First-principles data

compound	space group	case	theory	remark	result	observed
Co2PF	R-3m	pressurized to 6 GPa	PBEsol	-	density of states within about 0.2 eV of the Fermi level 0.665 states/eV per atom; mean Fermi velocity 2.793 10⁵ m/s	-
WTiO5	Amm2	(010)-plane biaxial strain: +2.4%, cell clamped out of plane	PBE	doubtful	density of states within about 0.2 eV of the Fermi level 0.081 states/eV per atom	-
Ni3ZrGeSi3	Pm	-	PBEsol	-	density of states within about 0.2 eV of the Fermi level 0.383 states/eV per atom	-
MoReSe4	Cm	-3.6% uniaxial strain along [100], other dimensions held	SCAN	-	density of states within about 0.2 eV of the Fermi level 0.397 states/eV per atom	-
Cd2OTe	P3m1	at 2 GPa	PBEsol+D3(BJ)	-	density of states within about 0.2 eV of the Fermi level 0.255 states/eV per atom	-
ordered Ta0.75Nb0.25N	Pmm2	-	PBE	-	density of states within about 0.2 eV of the Fermi level 0.044 states/eV per atom	-
PtW3Si5	Imm2	-	PBEsol	-	density of states within about 0.2 eV of the Fermi level 0.510 states/eV per atom	-
In2SbCl	P-6m2	-	r²SCAN+rVV10	-	density of states within about 0.2 eV of the Fermi level 0.300 states/eV per atom	-
PdPtSbSn	P3m1	-	LDA	-	density of states within about 0.2 eV of the Fermi level 0.431 states/eV per atom; mean Fermi velocity 7.195 10⁵ m/s	-
Pd2CuPb	P-6m2	at 4 GPa	PBE	-	density of states within about 0.2 eV of the Fermi level 0.558 states/eV per atom	-
ordered HfSi0.5Ge0.5	Pmmm	at the lattice parameters of Ti2SiGe	WC	-	density of states within about 0.2 eV of the Fermi level 0.346 states/eV per atom	-
cubic perovskite strontium cobaltite	-	(001) plane strained biaxially by -2.4%	PBE	-	density of states within about 0.2 eV of the Fermi level 0.659 states/eV per atom; spin polarisation near the Fermi level -74.00 %; largest spin moment on one atom 1.808 μB; energy relative to the unstrained cell 6.679 meV/atom; mean in-plane stress, positive in tension -4.639 GPa	unstrained SrCoO3 (cubic perovskite, Pm-3m): ordered moment = 2.1 μB (polycrystal, for Co, electrochemical synthesis)
InPdAu2	P4/mmm	(001)-plane biaxial strain: -3%, cell clamped out of plane	rSCAN	-	density of states within about 0.2 eV of the Fermi level 0.372 states/eV per atom; mean Fermi velocity 7.979 10⁵ m/s	-
La2Au2GeIn	P3m1	uniaxially strained by +1% along [1-100]	PBE	-	density of states within about 0.2 eV of the Fermi level 0.668 states/eV per atom; energy relative to the unstrained cell 0.469 meV/atom; uniaxial stress, positive in tension 0.496 GPa	-
Ta2PbSi	Pmn21	-	PBE	-	density of states within about 0.2 eV of the Fermi level 0.529 states/eV per atom	-
NiNbSi2	I-4m2	-	PBE	-	density of states within about 0.2 eV of the Fermi level 0.408 states/eV per atom; mean Fermi velocity 4.176 10⁵ m/s	-
Hf4BNS2	P-3m1	at the lattice parameters of Ti4BNS2	PBE	doubtful	density of states within about 0.2 eV of the Fermi level 0.102 states/eV per atom	-
LiZrSiAs	P4/nmm	-	PBEsol	-	density of states within about 0.2 eV of the Fermi level 0.199 states/eV per atom	-
NbTaVC3	P3m1	-	PBEsol	-	density of states within about 0.2 eV of the Fermi level 0.404 states/eV per atom	-
Bi4AlCdSr2	I-4m2	at the lattice parameters of Sr2CdInBi4	LDA	-	density of states within about 0.2 eV of the Fermi level 0.265 states/eV per atom	-
Sr2RuPbO6	I4/m	-	PBEsol	doubtful	density of states within about 0.2 eV of the Fermi level 0.240 states/eV per atom; spin polarisation near the Fermi level -56.61 %	-
1T-tantalum disulfide	-	under uniaxial strain of +1% in the [1-100] direction, other dimensions fixed	PBE+D3(BJ)	-	density of states within about 0.2 eV of the Fermi level 0.482 states/eV per atom; mean Fermi velocity 5.446 10⁵ m/s; energy relative to the unstrained cell 1.088 meV/atom; uniaxial stress, positive in tension 1.749 GPa	-
NbRuSr2O6	P4/mmm	(110)-plane biaxial strain: +1.6%, cell clamped out of plane	PBE	-	density of states within about 0.2 eV of the Fermi level 0.245 states/eV per atom; spin polarisation near the Fermi level -47.16 %; largest spin moment on one atom 0.907 μB; energy relative to the unstrained cell 7.289 meV/atom; mean in-plane stress, positive in tension 5.735 GPa	-
MoP	P-6m2	-1% biaxial strain in the (0001) plane	r2SCAN	-	density of states within about 0.2 eV of the Fermi level 0.342 states/eV per atom; mean Fermi velocity 6.859 10⁵ m/s	-
SnZrS2Se2	P2/m	-	PBE+D3(BJ)	-	density of states within about 0.2 eV of the Fermi level 0.197 states/eV per atom	-
SnCu2Ag	Fm-3m	(111)-plane biaxial strain: +4.5%, cell clamped out of plane	LDA (VWN)	-	density of states within about 0.2 eV of the Fermi level 0.254 states/eV per atom; mean Fermi velocity 10.16 10⁵ m/s	-
PbAl2SrO6	P4/mmm	pressurized to 1.5 GPa	r2SCAN	-	density of states within about 0.2 eV of the Fermi level 0.487 states/eV per atom	-
MnCoNi2B2	Fmm2	-	PBEsol	-	density of states within about 0.2 eV of the Fermi level 0.843 states/eV per atom; spin polarisation near the Fermi level -10.40 %; largest spin moment on one atom 1.773 μB	-
NiPdCo2	Cmmm	-	PBE	-	density of states within about 0.2 eV of the Fermi level 1.083 states/eV per atom; mean Fermi velocity 3.223 10⁵ m/s; spin polarisation near the Fermi level -73.99 %; largest spin moment on one atom 1.789 μB	-
Ga2Au	Fm-3m	-	RPBE	-	density of states within about 0.2 eV of the Fermi level 0.339 states/eV per atom; mean Fermi velocity 11.01 10⁵ m/s	-
ordered Zr0.5Ti0.5N	R-3m	(0001)-plane biaxial strain: +1.6%, cell clamped out of plane	PBE	-	density of states within about 0.2 eV of the Fermi level 0.402 states/eV per atom	-
Heusler InMnNi2	-	(001) plane strained biaxially by -1.6%	PW91	-	density of states within about 0.2 eV of the Fermi level 0.693 states/eV per atom; mean Fermi velocity 4.535 10⁵ m/s; spin polarisation near the Fermi level -36.97 %; largest spin moment on one atom 3.585 μB	unstrained InMnNi2 (Fm-3m): ordered moment = 3.7 μB (for Mn, 15 K, XMCD)